First-principles data

We ran HSE06+D3(BJ) on C12H12CrO6 (R3) and found that its volume per atom is 10 Å³/atom. As measured, it has a volume of 10.30 Å³/atom (293 K, diffraction).